First-principles data

Formula, Space group, Theory, Average volume per atom [Å³ per atom], expt.
TlAgTe, Pnma, r2SCAN meta-GGA, 28.5, volume = 27.63 Å³/atom (diffraction)
ordered BaSb0.5As0.5, P212121, r2SCAN+rVV10, 39.4, -